Computed values

| formula | space group | measured | method | mean atomic volume [Å3/atom] |
|---|---|---|---|---|
| V3Os5Si | P3m1, No. 156 | - | r²SCAN | 13 |
| molybdenum trioxide | Pm, No. 6 | MoO3 (Pnma): volume = 12.69 Å³/atom (diffraction) | r²SCAN+rVV10 | 13 |